[CHGNet 0.3.0 (machine-learned potential)] In3Al2As2Sb3 (Imm2), +1.5% shear strain between [010] and [100]: energy relative to the unstrained structure = 0.062 meV per atom, shear stress σ_s = 0.033 GPa
[LDA] ordered InP0.75As0.25 (Amm2, orthorhombic): m_e* = 0.03 m_e
[GGA-PBEsol] CaGa2S4 (Cccm): calculated direct gap E_g,dir = 2.697 eV [measured: CaGa2S4 (orthorhombic, Fddd): band gap 4.2 eV]
[PET-OMAD-S (machine-learned potential)] tungsten(IV) oxide (P2_1/c, monoclinic): atomic volume = 10 A^3/atom [measured: volume 11.09 Å³/atom (diffraction)]
[GGA-PBEsol] FeCo2Pd (P4/mmm, tetragonal), cell parameters taken from FeCo2Ni: mean nearest-neighbour distance = 2.459 Å, ⟨d_NN⟩ (Pd site, 12-fold coordination) = 2.465 Å
[GGA-PBEsol] brownmillerite Sr2Fe2O5 (Ima2, orthorhombic), spin-restricted: a-axis length = 14.77 Å, lattice constant b = 5.519 Å, c lattice constant = 5.403 Å, D_calc = 5.535 g cm⁻³, mean nearest-neighbour distance = 1.992 Å [measured: Sr2Fe2O5 (Ima2): a = 15.598, b = 5.661, c = 5.531 Å (diffraction, on the paper's own axes)]
[PET-OMat-S (machine-learned potential)] InGa2BSb4 (P3m1, trigonal): c44 = 5.50 GPa
[GGA-PBEsol] mercury(II) sulfide (P6_3mc, hexagonal): D_calc = 7.538 g cm⁻³, mean nearest-neighbour distance = 2.552 Å, a-axis length = 4.170 Å, c lattice constant = 13.61 Å, ⟨d_NN⟩ (Hg site, 4-fold coordination) = 2.553 Å [measured: HgS (phase not stated): density 8.1 g/cm³]
[GGA-PBEsol] FeCoPtNi (Pmmm, orthorhombic), +1% (001) biaxial strain: a-axis length = 3.627 Å, lattice constant b = 3.651 Å, c lattice constant = 3.658 Å, D_calc = 12.63 g cm⁻³, mean nearest-neighbour distance = 2.573 Å, minimum distance from Fe to its nearest neighbors = 2.573 Å
[PET-OMAD-S+D3(BJ) (machine-learned potential)] YInAl2O6 (R32, rhombohedral), -3% (0001) biaxial strain: atomic volume = 9 A^3/atom
[GGA-PBE] Sn2CO2 (I-4m2, tetragonal), at 6 GPa: atomic volume = 14 A^3/atom
[GGA-PBE] TiNbSi4 (Amm2, orthorhombic): D(E) averaged from about 0.2 eV below to about 0.2 eV above E_F = 0.413 states/eV per atom
[GGA-PBE] YZnIn (Imma): atomic volume = 22 A^3/atom
[PW91] LuBi2 (Cmce, orthorhombic): atomic volume = 30 A^3/atom
[LDA] Ta2NbCN2 (Pm, monoclinic), +3% (100) biaxial strain: D(E) averaged from about 0.2 eV below to about 0.2 eV above E_F = 0.254 states/eV per atom
[PET-OMat-S (machine-learned potential)] rock-salt mercury(II) telluride: atomic volume = 29 A^3/atom [measured: HgTe (F-43m): volume 34.01 Å³/atom (diffraction)]
[r²SCAN] Y4As2O3 (P-6m2, hexagonal): D_calc = 5.356 g cm⁻³, mean nearest-neighbour distance = 2.448 Å, a-axis length = 7.227 Å, c lattice constant = 3.794 Å, ⟨d_NN⟩ (O site, 4-fold coordination) = 2.409 Å
[GGA-PBE] ordered Sn0.125Si0.875C (R3m, rhombohedral): harmonic average of the effective mass of holes over crystal directions = 0.620 m_e
[PBE+D3(BJ)] ordered TiS1.75Te0.25 (Pm, monoclinic), -1% (001) biaxial strain: D(E) averaged from about 0.4 eV below to about 0.4 eV above E_F = 0.439 states/eV per atom, energy relative to the unstrained structure = 2.215 meV per atom, mean in-plane stress (negative in compression) = -1.654 GPa
[GGA-PBE] ordered Ge0.25Si0.75O2 (Immm, orthorhombic), under +4.5% shear between [010] and [001]: calculated electronic band gap = 3.4 eV
[PET-OMAD-S (machine-learned potential)] Ge3Si7 (Cm), +2.4% uniaxial strain along [100], other dimensions held: energy relative to the unstrained structure = 5.550 meV per atom, applied uniaxial stress (σ > 0 for tension) = 3.503 GPa
[optB88-vdW] ZrNbO4 (P-4m2, tetragonal), +1.5% (001) biaxial strain (remark: doubtful: the average over energy may be far from the value at the Fermi level itself, and can even change the other way): D(E) averaged from about 0.2 eV below to about 0.2 eV above E_F = 0.667 states/eV per atom
[LDA] scandium monoantimonide (Fm-3m, cubic), cell parameters taken from ScSe: D(E) averaged from about 0.2 eV below to about 0.2 eV above E_F = 0.176 states/eV per atom, mean carrier speed at the Fermi energy = 7.963 10⁵ m/s, Hill-averaged shear modulus G_H = 58.92 GPa, polycrystalline Young's modulus (Hill) = 158.8 GPa, c11 = 426.6 GPa, c12 = 46.40 GPa
[GGA-PBEsol] disodium metasilicate (Cmc2_1, orthorhombic): min. optical phonon freq. at Γ (imag. as negative) = 135.6 cm-1, mean electronic dielectric constant ε_∞ = 2.454, long-wavelength index of refraction (isotropic average) = 1.567 [measured: refractive index 1.52 (298 K, solid)]